First-principles data

According to r2SCAN, CsNi2Si2 (space group I4/mmm) has a formation enthalpy of -0.2 eV/atom.
At the r2SCAN level, the (01-12) surface of Li3La(CN2)3 (space group R3c) (remark: perhaps lowered by a distortion) shows a surface energy of 0.5 J/m².
At the r2SCAN+rVV10 level, a (310) slab of ordered Mg0.8Cd0.2S (space group I4/m, #87) (against: water) shows an IE (semilocal DFT) of 5.46 eV and an electron affinity Eea calculated with a semilocal XC functional of 2.86 eV.
At the r2SCAN level, the (010) surface of NiPd3Cu2In2 (space group C2/m) (no spin) shows a surface energy of 1.5 J/m².
At the HSE06 level, In8W7Se15S7 (space group P3, #143) shows a theoretical minimum direct band gap of 0.88 eV and a theoretical energy gap including spin-orbit interaction of 0.70 eV.
According to r2SCAN+rVV10, Rh3PdIn4 (space group I4/mmm, #139) has a ρ of 11.01 g/cm^3, a cohesive energy per atom of 4.60 eV/atom and an electronic density of states at the Fermi level N(EF) of 0.335 per eV per atom.
At the r2SCAN+U level, a (10-1) slab of Sc7IrMo8O32 (space group C2/m, #12) (on: cation) shows an adsorption energy E_ads of CO on a surface metal or metalloid cation of -2.72 eV, an adsorption energy E_ads of H2O on a surface metal or metalloid cation of -1.52 eV and a CO adsorption energy minus H2O adsorption energy on a metal/metalloid cation of -1.19 eV.
According to r2SCAN, NdYMgSiO6 (space group P21, #4) has a ρ of 5.97 g/cm^3.
At the r2SCAN level, Cu6GeMoS8 (space group F-43m) shows a high-frequency dielectric constant ε∞ (r2SCAN) of 17.92.
In the lab, CsInSe2 (phase not stated) shows a band gap of 2.81 eV. According to HSE06, CsInSe2 (space group C2/c) has a theoretical energy gap of 3.0 eV.
According to HSE06, CaCu2Se2 (space group P-3m1, #164) has a theoretical energy gap of 1.9 eV.
At the r2SCAN+rVV10 level, the (001) surface of ZnNiP2S6 (space group Cc) shows a surface energy of 0.1 J/m².
According to r2SCAN, a (01-13) slab of HfTa2C2 (space group P-3m1, #164) has a surface energy of 2.5 J/m².
According to r2SCAN, Ba4Sn3O10 (space group Cmce, #64) has a net magnetic moment μ of 0.0 Bohr magnetons per atom.
At the r2SCAN+U level, NbV7F16 (space group Immm, #71) (remark: the magnetic order is undecided) shows a net magnetic moment μ of 0.0 Bohr magnetons per atom.
According to r2SCAN, a (131) slab of Ti2TaN3 (space group C2/m, #12) has a work function of 2.8 eV.
At the r2SCAN level, PdGeO3 (space group Pnma, #62) shows a shear elastic modulus of 55 GPa and a tensile modulus of 146 GPa.
In the lab, HfSi2 (Cmcm) shows a volume of 16.23 Å³/atom (diffraction). According to OFR2, C49 HfSi2 (space group Cmcm, #63) has a volume of 16 Å³ per atom.
At the HSE06 level, CaN9 (space group I422, #97) shows a theoretical energy gap of 0.0 eV.
At the r2SCAN level, Ti4Co2Au2Zn (space group I4/mmm) shows a largest atom-resolved magnetic moment of 1.62 μB, a μ_0M_s of 0.00 T, an abs((N_↑ − N_↓)/(N_↑ + N_↓)) at EF of 0.00 % and an energetic preference for ferromagnetism over the lowest-lying alternative ordering of -30 meV per magnetic atom.
At the derived from HSE06, and from the study of self-trapping (r2SCAN+rVV10, with the carrier's self-interaction removed) level, Sr2GaS3 (space group C2/m, #12) shows a theoretical band-gap energy reduced by the depth of the small hole polaron level of 1.45 eV.
At the r2SCAN level, Mg2AlSbO6 (space group R3, #146) shows a net magnetic moment μ of 0.0 Bohr magnetons per atom.
As measured, Bi2O3 (monoclinic, P21/c) has a formation enthalpy of -574 kJ/mol, or -1.19 eV/atom (298 K). According to r2SCAN, Bi2O3 (space group Fd-3m, #227) has a formation enthalpy of -1.2 eV/atom.
According to LDA, Ru3Ge (space group C2/m, #12) has a net magnetic moment μ of 0.0 Bohr magnetons per atom.